r²SCAN predicts that Sr3H4(BH4)2 (C2/c, #15) has a theoretical density of 2.64 g cm⁻³, an energy relative to competing phases of -4 meV/atom and a crystal binding energy relative to isolated atoms of 3.21 eV per atom.

r²SCAN gives RhPdSi2 (P2_1/m, #11) a volume of 14.3 A^3/atom.

GGA-PBE gives Au on Pd(100) at −2% strain, at 260 K and 0.003 ML/s a surface diffusion barrier on terraces of 0.553 eV and a step-descent barrier of 0.483 eV.

HSE (33% exact exchange) defect energies in mass action gives SnS (dopant: Na, doping density: 10^18.41/cm³, growth: 300 °C at anion share 1) a log10 of the free hole concentration p in cm⁻³ of 18.45 and a supersaturation (μ − μ_sat) of -0.136 eV.

r²SCAN+rVV10 gives LiPaN2 (Fm-3m, #225) a theoretical density of 10.35 g cm⁻³, an energy relative to competing phases of 227 meV/atom and a crystal binding energy relative to isolated atoms of 5.92 eV per atom.

r²SCAN predicts that TiP2 (C2/m, #12) has a theoretical density of 3.93 g cm⁻³, an energy relative to competing phases of 178 meV/atom and a N(EF) of 0.50 per eV per atom. Measurements on TiP2 (phase not stated) find a density of 4.272 g/cm³ (X-ray).

r²SCAN predicts that Zr2Be2I (P-6m2, #187) has a volume of 18.1 A^3/atom.

GGA-PBE gives the (010) surface of beta-ZrSi (Cmcm) a vacuum work function of 3.20 eV.

HSE gives KBeP (P4/nmm, #129) a calculated bandgap of 1.99 eV.

r²SCAN predicts that ThSiTe (Pmma, #51) (NM calculation) has a calculated bandgap of 0.00 eV.

r²SCAN predicts that scheelite HfGeO4 has a donor level depth EC − ED (hydrogenic model) of 79.51 meV, an effective Bohr radius of a hydrogenic donor of 5.6 Å and a total (electronic + ionic) dielectric constant ε0 for screening of a point charge of 16.1.

r²SCAN+rVV10 gives Cs3Re3S4I4 (Fm-3m, #225) a volume of 35.2 A^3/atom. Experimentally, it has a volume of 35.50 Å³/atom (diffraction).